DFT results

Formula; Symmetry; System; Theory; Remark; Result; observed
BaSiF₆; #225; (001) biaxial strain, ε = +1.5%; DFT (PBEsol); -; mean atomic volume 19.9 Å^3/atom; unstrained BaSiF6 (R-3m): volume 13.08 Å³/atom (diffraction)
orthorhombic LaYO₃; -; (001) biaxial strain, ε = -1.2%; hybrid DFT (HSE06); -; calculated bandgap energy 6.29 eV; -
Mn3Si; Pm-3m; -; hybrid DFT (HSE06); -; magnetization M 3.10 μB/atom; -
MgVGe; #129; -; optPBE-vdW; -; E_f -0.26 eV/atom; -
ZrO₂; #61; -; hybrid DFT (HSE06); -; calculated bandgap energy 5.47 eV; ZrO2 (phase not stated): band gap 5.8 eV (indirect)
ordered Mg₀.₁₂₅Cd₀.₂₅Zn₀.₆₂₅S; #156; -; mBJ; -; electron effective mass 0.29 m0; -
LaCuAl; P-62m; -; DFT (PBEsol); -; E_f -0.36 eV/atom; -
Mg₃MoP₄; #31; [100] axis strained uniaxially by -0.5%; DFT (PBEsol); -; lowest q = 0 optical phonon frequency ν_opt (minus sign if imaginary) 44.49 cm⁻¹; -
Ga3PSb2; P3m1; -; hybrid DFT (HSE06); -; E_f -0.26 eV/atom; -
K₂Ag₂ThS₄; #12; -; SevenNet-l3i5 (machine-learned potential); -; E_f -1.20 eV/atom; -
B2 VRu; -; -; DFT (PBEsol); -; "DOS within ~0.2 eV of EF 1.603 states/eV per atom; average electron speed at the Fermi level 3.099 10⁵ m/s"; -
Sr₂ZrAlO₆; #225; -; DFT (r2SCAN); -; E_f -3.26 eV/atom; -
ordered Sn₀.₃₇₅Si₀.₆₂₅; #160; under 8 GPa pressure; MS1; -; calculated bandgap energy 0.48 eV; -
LiNbRhGa; F-43m; -; MS1; -; mean atomic volume 14.1 Å^3/atom; -
CdY4Se7; Cm; -; PBEsol+U; -; mh* (harmonic average over directions) 0.518 m0; -
NbRhPb; #216; -; DFT (PBEsol); -; E_f -0.15 eV/atom; -
NaZr₂PTe₂; #166; -; DFT-LDA; -; E_f -1.24 eV/atom; -
ordered CdS₀.₂Se₀.₆Te₀.₂; #160; under 2 GPa pressure; hybrid DFT (HSE06); -; calculated minimum direct band gap 0.870 eV; -
ordered Ba₀.₅Ca₀.₅AuP; #12; -; DFT (PBEsol); -; "DOS within ~0.4 eV of EF 0.180 states/eV per atom; maximum phonon frequency at Γ (simulation cell) 307.4 cm⁻¹"; -
Sr₂Pt₂InSi; #99; -; hybrid DFT (HSE06); -; mean atomic volume 25.5 Å^3/atom; -
IrRuCu₂Al₄; #156; -; hybrid DFT (HSE06); -; E_f -0.47 eV/atom; -
KAuI₂; #12; -; DFT (PBEsol); -; maximum phonon frequency at Γ (simulation cell) 208.8 cm⁻¹; -
SrPtGa2Si; I4mm; on the lattice of SrPtAl2Si; hybrid DFT (HSE06); -; DOS within ~0.2 eV of EF 0.307 states/eV per atom; -
HfZr₅Al₃N₃; #8; -; hybrid DFT (HSE06); -; E_f -1.16 eV/atom; -
CsAcO₂; #194; -; DFT (PBEsol); -; mean atomic volume 22.1 Å^3/atom; -
HfTiZn; #129; -; vdW-DF3-opt2; -; mean atomic volume 17.5 Å^3/atom; -
Pb₂MgSnTe₄; #160; (112̄0) biaxial strain, ε∥ = +2%, ε⊥ = 0; DFT (PBEsol); without LO-TO splitting; highest optical phonon frequency at Γ 190 cm⁻¹; -
Y₂ZnAl₃; #156; lattice fixed to that of Y₂ZnGa₃; DFT (PBEsol); -; "DOS within ~0.2 eV of EF 0.467 states/eV per atom; direction-averaged Drude plasma frequency 3.607 eV; basal-plane Drude plasma energy ħω_p 3.791 eV; c-axis unscreened plasma energy 3.207 eV; mean ρ0 × λ over crystal directions 17.86 10⁻¹⁶ Ω m²; ρλ figure of merit for basal-plane transport 16.77 10⁻¹⁶ Ω m²"; -
TaIr₅Al₄; #123; -; HSE12+SOC; -; mean atomic volume 13.7 Å^3/atom; -
AlB2-type HfB₂; #191; -; DFT (PBEsol); -; E_f -1.08 eV/atom; formation enthalpy -336.2 kJ/mol, or -1.161 eV/atom (hexagonal)
Cs₂KCo₃Se₆; #12; (100) biaxial strain, ε = -1.2%; hybrid DFT (HSE06); -; lowest q = 0 optical phonon frequency ν_opt (minus sign if imaginary) 53.71 cm⁻¹; -
CsRbIBr; Imm2; -; rVV10; -; electron effective mass 0.35 m0; -